DFT results

BaSrSeSO$_8$ (space group P3m1) (-1% (10$\bar{1}$0) biaxial strain) was studied in r2SCAN, where its calculated minimum direct band gap equals 4.968 eV.
Within HSE06, Ca$_2$Cu$_2$PAs (space group P$\bar{6}$m2) (under uniaxial strain of +0.8% in the [1$\bar{1}$00] direction) is found to have a calculated minimum direct band gap of 1.394 eV, an energy relative to the unstrained structure of 0.612 meV/atom and a σ (uniaxial, tension positive) of 1.256 GPa.
Within HSE06, SnZn$_3$TeSe$_3$ (space group Pm) is found to have a calculated minimum direct band gap of 2.064 eV.
Within r2SCAN+rVV10, Sn$_2$HgO$_2$Cl$_2$ (space group C2/m) is found to have a calculated minimum direct band gap of 2.353 eV.
Within DD-RSH-CAM, In$_4$S$_2$Te$_3$Se (space group P1) (+2% biaxial (010) strain at constant perpendicular cell length) is found to have a calculated minimum direct band gap of 2.215 eV.
Within evGW0@PBEsol, SiGe (space group Pmma) is found to have a calculated minimum direct band gap of 1.139 eV.
In$_3$NO$_3$ (space group R$\bar{3}$m) was studied in HISS, where its calculated minimum direct band gap equals 2.134 eV.
Within optB88-vdW, AgPS (space group Pnma) is found to have a calculated minimum direct band gap of 0.297 eV.
Within HSE06, Rb$_5$AgSOTe (space group P4mm) is found to have a calculated minimum direct band gap of 2.583 eV.
AgSbF$_6$ (space group R$\bar{3}$) was studied in r2SCAN (remark: doubtful: it relaxed to a cell whose proportions differ from the given one's by over 8%), where its calculated minimum direct band gap equals 2.332 eV.
Within r2SCAN, BaSr$_5$SSe$_3$Te$_2$ (space group Cm) (under uniaxial strain of -2.4% in the [100] direction) is found to have a calculated minimum direct band gap of 2.344 eV.
Within WC, LuNbO4 (space group P4/nbm) is found to have a calculated minimum direct band gap of 3.482 eV.
Within HSE06, InAl$_2$P$_2$Sb (space group Imm2) (same cell size and shape as InAl$_2$P$_2$As) is found to have a calculated minimum direct band gap of 0.731 eV.
Within HSE06, Ga$_3$AsP$_2$ (space group Cmc2$_1$) is found to have a calculated minimum direct band gap of 1.835 eV.
Al3As2Sb (space group I-4m2) (+1.5% biaxial strain in the (110) plane) was studied in r2SCAN, where its calculated minimum direct band gap equals 1.483 eV.
Within HSE06, BeAl2Te4 (space group I-4) is found to have a calculated minimum direct band gap of 2.528 eV and a hole eff. mass (directional harmonic avg.) of 0.346 mₑ.
CsMgAs (space group P4/nmm) was studied in WC, where its calculated minimum direct band gap equals 1.203 eV.
Within HSE06, RbKAgAs (space group P2$_1$/m) is found to have a calculated minimum direct band gap of 1.769 eV.
RbCuC2 (space group P4/mmm) was studied in SCAN, where its calculated minimum direct band gap equals 2.055 eV.
Measurements on ZnP2 (P41212) find a smallest direct gap of 2.46 eV (optical spectra). ZnP2 (space group Pna21) was studied in DD-RSH-CAM, where its calculated minimum direct band gap equals 2.551 eV.
Na2SrPbCl6 (space group R3) was studied in DD-r2SCANH, where its calculated minimum direct band gap equals 6.988 eV.
Within r2SCAN, Ag2B2TeS2Se (space group C2) is found to have a calculated minimum direct band gap of 1.837 eV.
In the lab, unstrained MgGeO3 (Pbca) shows an optical gap of 5.68 eV (polycrystal, 295 K, diffuse reflectance). post-perovskite MgGeO3 (space group Cmcm) (+2% biaxial strain in the (010) plane) was studied in rMS-RPBEl, where its calculated minimum direct band gap equals 2.624 eV.
In3GaP3As (space group Cm) (+2.4% biaxial strain in the (001) plane) was studied in evGW@r2SCAN, where its calculated minimum direct band gap equals 0.892 eV.
CsKPbF$_6$ (space group P3m1) (-3% biaxial (0001) strain at constant perpendicular cell length) was studied in DD-RSH-CAM, where its calculated minimum direct band gap equals 9.045 eV.
Within DSH, Mg$_2$SnZn$_2$Te$_5$ (space group Imm2) (same cell size and shape as Cd$_2$SnZn$_2$Te$_5$) is found to have a calculated minimum direct band gap of 2.218 eV.
zinc blende BeS (space group F$\bar{4}$3m) (+2% biaxial (110) strain at constant perpendicular cell length) was studied in HSE06, where its calculated minimum direct band gap equals 6.500 eV, its energy relative to the unstrained structure equals 8.575 meV/atom and its ⟨σ$_∥$⟩ (tension positive) equals 4.616 GPa.
cubic perovskite SrSiO$_3$ was studied in WC, where its calculated minimum direct band gap equals 3.576 eV.
Within HSE06, Sr2YSbO6 (space group C2/m) (on the lattice of Sr2ScSbO6) is found to have a calculated minimum direct band gap of 6.522 eV.
Within LAK, K$_4$GaBr$_5$ (space group I4) is found to have a calculated minimum direct band gap of 3.913 eV.
Within LDA (VWN), CsCdAs (space group P4/nmm) (remark: doubtful: the gap is so narrow that the bands may be crossed or inverted) is found to have a calculated minimum direct band gap of 0.111 eV.
Measurements on unstrained BeTe (zinc blende, F-43m) find a smallest direct gap of 4.1 eV (300 K, optical reflection). Within HSE06, BeTe (space group F$\bar{4}$3m) (+1.2% (110) biaxial strain) is found to have a calculated minimum direct band gap of 4.296 eV.